Q: What does r2SCAN+rVV10 give for Rb2Nb2P2S11 (P21/m)?
A: The volume is 25.3 Å³/atom.
As measured, it has a volume of 25.52 Å³/atom (diffraction).